{"compound": "yttrium iron garnet (YIG)", "method": "HSEsol", "net magnetic moment μ [Bohr magnetons per atom]": 0.25, "measured": "saturation moment per atom = 0.248 μB (garnet, magnetisation versus temperature)"}
{"compound": "antifluorite rubidium sulfide", "method": "r²SCANh", "enthalpy of formation [eV atom⁻¹]": -1.22, "measured": "formation enthalpy = -83.2 kcal/mol (298 K)"}
{"compound": "B1 sodium bromide", "method": "r²SCAN-L", "enthalpy of formation [eV atom⁻¹]": -1.75, "measured": "formation enthalpy = -361 kJ/mol (compiled standard enthalpy)"}
{"compound": "Li2MoO6Te", "space_group": "#14", "method": "rev-vdW-DF2", "enthalpy of formation [eV atom⁻¹]": -1.93}
{"compound": "Ru4PrP12", "space_group": "#204", "method": "MS2", "elastic stiffness constant C33 [GPa]": 314, "elastic stiffness constant C44 [GPa]": 111, "elastic stiffness constant C66 [GPa]": 111}
{"compound": "L12 PtFe3", "method": "r²SCAN+D3", "volume per atom [Å^3/atom]": 13.0, "measured": "volume = 14.49 Å³/atom (diffraction)"}
{"compound": "Sr2InNbO6", "space_group": "P21/c", "method": "r²SCANh", "remark": "of the electrons alone, at long wavelengths", "refractive index": 2.03, "refractive index anisotropy (Δn)": 0.00836}
{"compound": "KLuW2O8", "space_group": "C2/c", "method": "r2SCAN meta-GGA", "highest zone-center phonon frequency with LO-TO splitting [cm-1]": 944}